Within HSE06, VAlGa₂O₆ (No. 15) is found to have a maximum absolute site-projected moment within V spheres of 1.50 μ_B.

calcium ferrate(IV) (No. 14) was studied in HSE06, where its maximum absolute site-projected moment within Fe spheres equals 3.74 μ_B. Experimentally, it has an ordered moment of 3.5 μB (for Fe, the larger of two sites' moments, by neutron diffraction).